Computed values

Compound & Space group & Functional & Shear modulus [GPa] & Young's modulus [GPa] & experimental value \\
\hline
tetragonal Ti$_2$Co$_2$NiCuIn$_2$ & P$\bar{4}$m2 & PBEsol & 58 & 155 & - \\
cinnabar-type HgSe & P3$_2$21 & r2SCAN+rVV10 & 14 & 36 & HgSe (F-43m): shear modulus 14.8 GPa (isotropic average of measured elastic constants) \\
tetragonal CrVO$_5$ & P4/n & r2SCAN+U & 37 & 84 & - \\
monoclinic CuRuO$_2$ & P2$_1$/m & r2SCAN+U & 41 & 114 & - \\
cubic ZnSnSb$_2$ & F$\bar{4}$3m & r2SCAN+rVV10 & 23 & 59 & - \\
rhombohedral ZrNbMn$_4$ & R3m & r2SCAN & 89 & 200 & - \\
orthorhombic CdMnGeO$_4$ & Pnma & r2SCAN+U+rVV10 & 42 & 114 & - \\
tetragonal V$_4$BeB$_4$ & I4/mmm & r2SCAN & 205 & 484 & - \\
Zr4IrSi4 & C2/m & r2SCAN & 108 & 267 & - \\
rhombohedral K$_4$Cr$_4$Te$_7$Se & R3m & r2SCAN+rVV10 & 26 & 65 & - \\
cubic NbGa$_4$ & Im$\bar{3}$m & r2SCAN & 36 & 93 & - \\
NiAs-type VTe & P63/mmc & r2SCAN+rVV10 & 46 & 113 & - \\
orthorhombic Ca$_2$SiO$_4$ & Pbam & r2SCAN & 89 & 224 & Ca2SiO4 (phase not stated): Young's modulus 140 GPa \\
tetragonal ordered Ge$_{0.5}$Si$_{0.5}$S$_2$ & I$\bar{4}$ & r2SCAN & 19 & 46 & - \\
triclinic C$_{16}$H$_2$O$_6$N$_{16}$Se$_{18}$S$_2$ & P$\bar{1}$ & r2SCAN+D4 & 3 & 9 & - \\
monoclinic LiCu$_3$MnTeO$_6$ & C2 & r2SCAN+U & 37 & 98 & - \\
Cu5FeSc2Ga3AlO13 & P3m1 & r2SCAN+U & 55 & 148 & - \\
cubic MgSe & P$\bar{4}$3m & r2SCAN & 15 & 37 & - \\
monoclinic TiOs$_3$O$_8$ & P2 & PBEsol & 116.4 & 304 & - \\
monoclinic TiTcO$_4$ & C2/m & r2SCAN+U & 93 & 245 & - \\
triclinic Li(CF$_4$)$_2$(PF$_6$) & P$\bar{1}$ & r2SCAN+rVV10 & 7 & 17 & - \\
tetragonal Al$_2$VO$_4$ & P4$_1$22 & r2SCAN & 109 & 280 & - \\
rhombohedral Mg$_3$SeO$_6$ & R$\bar{3}$ & r2SCAN & 89 & 222 & - \\
rhombohedral Be$_2$AlO$_2$N & R3m & r2SCAN & 189 & 448 & - \\
Ra2PtO2 & I4/mmm & r2SCAN & 31 & 82 & - \\
orthorhombic ZnFe$_2$S$_4$ & Pmn2$_1$ & r2SCAN & 21 & 53 & - \\
trigonal Cu$_4$FeGa$_3$Rh$_2$O$_{11}$ & P3m1 & r2SCAN+U & 53 & 144 & - \\
monoclinic CuMoF$_5$ & C2/c & r2SCAN+U & 26 & 67 & - \\
hexagonal VN & P6$_3$/mmc & r2SCAN & 249.9 & 607 & VN (NaCl type, Fm-3m): shear modulus 142 GPa, Young's modulus 357 GPa \\
orthorhombic BrF & Cmc2$_1$ & r2SCAN+rVV10 & 5 & 12 & - \\
rhombohedral CdInSnMoO$_6$ & R3 & r2SCAN+U & 71 & 187 & - \\
YV6S8 & P1 & r2SCAN & 27 & 73 & - \\